Formula	Symmetry	Case	Functional	Calculated VBM–CBM gap [eV]	measured
TlGeBrI2	Cm	on the lattice of CsGeBrI2	GGA-PBEsol	0.69	-
Zn3S2Se	P3m1	(0001) biaxial strain, ε = +1.5%	HSE06@PBE	2.47	-
Zn2SSe	P3m1	+0.5% biaxial strain in the (0001) plane	GGA-PBE	1.39	-
ScB7N8	Cm	+1% [010] uniaxial strain	DFT-LDA	1.16	-
Ga7Te10	R32	at p = 4 GPa	DFT-LDA	0.67	-
Pb2SnI6	P-3m1	ε_biax = +3% in the (0001) plane, all other strains zero	DFT-LDA	1.77	-
TiTaCo6	P4/mmm	+1% [100] uniaxial strain	GGA-PBEsol	0.00	-
LuCo2GeSi	I4mm	at the lattice parameters of LaCo2GeSi	GGA-PBEsol	0.00	-
Pt3NiSi4	Pm	(001) biaxial strain, ε = +1%	RPBE	0.00	-
ordered In0.5Ga0.5S	-	two-dimensional structure	rSCAN	2.53	-
low cristobalite (silica)	-	-1.5% strain along the [001] axis, no transverse cell relaxation	HSE06@PBE	7.33	unstrained SiO2 (phase not stated): band gap 9.0 eV (indirect)
alpha′-NaV2O5	-	-	PBE0	1.92	optical gap 0.9 eV (single crystal, 300 K, ellipsometry)
t-hafnium oxide	-	-	GW (G0W0@LDA)	6.43	HfO2 (phase not stated): band gap 6.0 eV (gate oxide)
LiGaO2	P4/mmm	+1.6% uniaxial strain along [001]	GW (G0W0@PBEsol)	3.19	unstrained LiGaO2 (orthorhombic, Pna21): band gap 5.6 eV
MgAl2S2Se2	R-3m	(0001) biaxial strain, ε = -1.6%	HSE06 hybrid DFT	3.27	-
Si7C	P-43m	+3% [001] uniaxial strain	GGA-PBE	0.00	-
CrFe3O6	R3	-	revPBE	0.38	-
Ta3Ge2Si4	C2	-2% [100] uniaxial strain	GGA-PBEsol	0.00	-
BiSb5Te9	-	sheet, -2% uniaxial strain in its plane, at right angles to a shortest lattice vector	HSE06@PBE	1.10	-
Mo2SeTe3	-	sheet	HSE06@PBE	1.57	-
B3N2P	Imm2	-	PBEsol0	2.29	-
NbW2S3Se3	-	two-dimensional structure	r2SCAN meta-GGA	0.00	-
magnesium aluminate	R3m	-	HSE06@PBE	6.43	-
La6AlSb	P4/mmm	-	revPBE	0.00	-